{"formula": "tetragonal AlGa2YN4", "sg": "I-4", "case": "cell parameters taken from ScGa2AlN4", "xc": "r²SCAN", "theoretical smallest direct gap [eV]": 3.362}
{"formula": "YHBrI", "sg": "R3m", "xc": "LDA", "theoretical smallest direct gap [eV]": 3.049}
{"formula": "tetragonal YAgFr2Br2Cl4", "sg": "I4/mmm", "xc": "optB86b-vdW", "theoretical smallest direct gap [eV]": 3.951}
{"formula": "monoclinic bismuth selenobromide", "sg": "P21/m", "case": "+1.12% [010]/[100] shear strain", "xc": "HSE06+D3", "theoretical smallest direct gap [eV]": 2.339, "energy relative to the unstrained cell [meV/atom]": 0.055, "shear stress [GPa]": 0.046, "expt.": "BiSeBr (Pnma): smallest direct gap 1.54 eV (film, room-temperature photoluminescence peak)"}
{"formula": "Mg4SnSe2Te3", "sg": "R3m", "xc": "HISS+SOC", "theoretical smallest direct gap [eV]": 1.722}
{"formula": "monoclinic ordered MgGe2TeS0.5Se1.5", "sg": "Cm", "xc": "HSEsol", "theoretical smallest direct gap [eV]": 0.604}
{"formula": "trigonal ordered Si0.5Ge0.5", "sg": "P-3m1", "case": "(0001) plane strained biaxially by -0.75%", "xc": "M05", "theoretical smallest direct gap [eV]": 1.769}
{"formula": "orthorhombic ordered In0.8Al0.2As", "sg": "Imm2", "xc": "HSE06", "theoretical smallest direct gap [eV]": 0.743, "hole mass (harmonic mean over directions) [m_e]": 0.115}
{"formula": "orthorhombic AcBr2I", "sg": "Cmcm", "case": "+3% uniaxial deformation along [010]", "xc": "r²SCAN", "theoretical smallest direct gap [eV]": 3.400}
{"formula": "trigonal SnHfS4", "sg": "P-3m1", "case": "cell parameters taken from HfTiS4", "xc": "rVV10", "theoretical smallest direct gap [eV]": 1.376}
{"formula": "Li2ClI", "sg": "I-42d", "case": "-3% biaxial strain in the (001) plane", "xc": "AM05", "theoretical smallest direct gap [eV]": 4.621}
{"formula": "monoclinic TlGaMgSe2Te2", "sg": "C2", "xc": "HSE06", "theoretical smallest direct gap [eV]": 1.200}
{"formula": "In4AlAs4Sb", "sg": "R3m", "xc": "r²SCAN50", "theoretical smallest direct gap [eV]": 1.940}
{"formula": "orthorhombic Tl3NaBr4", "sg": "Cmmm", "xc": "r²SCAN0+SOC", "theoretical smallest direct gap [eV]": 3.296}
{"formula": "orthorhombic magnesium orthogermanate", "sg": "Imma", "case": "+1% uniaxial deformation along [001]", "xc": "LDA", "theoretical smallest direct gap [eV]": 3.128, "expt.": "Mg2GeO4 (spinel, Fd-3m): optical gap 5.1 eV (film, spectroscopic ellipsometry)"}
{"formula": "MgGa2O3Se", "sg": "P1", "xc": "MS-PBEl", "theoretical smallest direct gap [eV]": 2.522}
{"formula": "chalcopyrite magnesium silicon nitride", "case": "uniaxially strained by +4.5% along [110], zero transverse strain", "xc": "HSE06", "theoretical smallest direct gap [eV]": 4.946, "expt.": "MgSiN2 (Pna21): smallest direct gap 6.35 eV (film, optical transmittance)"}
{"formula": "trigonal Y2CN2O2", "sg": "P-3m1", "case": "(0001) plane strained biaxially by +1.5%", "xc": "DD-RSH-CAM", "theoretical smallest direct gap [eV]": 6.095}
{"formula": "rhombohedral ordered In0.6Al0.4As", "sg": "R3m", "case": "uniaxially strained by +4.5% along [0001], zero transverse strain", "xc": "r²SCAN50", "theoretical smallest direct gap [eV]": 2.856, "energy relative to the unstrained cell [meV/atom]": 22.57, "uniaxial stress, positive in tension [GPa]": 6.148}
{"formula": "cubic TiMg6O8", "sg": "Fm-3m", "case": "-1.5% uniaxial deformation along [001]", "xc": "r²SCAN+rVV10", "theoretical smallest direct gap [eV]": 4.118}
{"formula": "Rb3K3TeS2Se3", "sg": "R3", "case": "+0.75% uniaxial strain along [1-100]", "xc": "HSE06", "theoretical smallest direct gap [eV]": 2.086, "energy relative to the unstrained cell [meV/atom]": 0.138, "uniaxial stress, positive in tension [GPa]": 0.158}
{"formula": "Mg2Hg2Se3Te", "sg": "P3m1", "case": "+2% biaxial strain in the (0001) plane", "xc": "HSEsol", "theoretical smallest direct gap [eV]": 0.774, "energy relative to the unstrained cell [meV/atom]": 5.972, "mean in-plane stress, positive in tension [GPa]": 1.640}
{"formula": "rhombohedral Lu4Ba3O9", "sg": "R32", "case": "+5.4% [11-20]/[1-100] shear strain", "xc": "DSH", "theoretical smallest direct gap [eV]": 6.008, "expt.": "unstrained Lu4Ba3O9 (R3): band gap 5.64 eV (powder, diffuse reflectance)"}
{"formula": "tetragonal magnesia", "sg": "P42/mnm", "xc": "DSH", "theoretical smallest direct gap [eV]": 7.246, "expt.": "MgO (Fm-3m): band gap 7.8 eV (direct)"}